Simulation summary

β-tin [I41/amd, tetragonal] by HSE -> volume 27 Å^3/atom; vs experiment: volume 27.05 Å³/atom (diffraction)
rhombohedral cadmium cyanamide [R-3m, rhombohedral], applied [11-20]–[1-100] shear of +2.4% by r²SCAN -> low-frequency dielectric constant 11
hexagonal niobium monosulfide [P-6m2, hexagonal] by GGA-PBEsol -> volume 15 Å^3/atom; vs experiment: volume 15.55 Å³/atom (diffraction)
Ag3Al5 [P-6m2] by GGA-PBEsol (remark: doubtful) -> electronic density of states near the Fermi level (within about 0.2 eV) 0.338 states/eV per atom
In2S2Te [I41md] by HSE -> calculated band-gap energy 2.5 eV
IrRhAgGa [F-43m] by PET-OMAD-S (machine-learned potential) -> bulk elastic modulus 209 GPa
BeZn2Te3 [Cc] by HSE -> formation energy per atom -0.6 eV atom⁻¹
rhombohedral Sn2AsTe [R-3m, rhombohedral] by SCAN+rVV10 -> formation energy per atom -0.1 eV atom⁻¹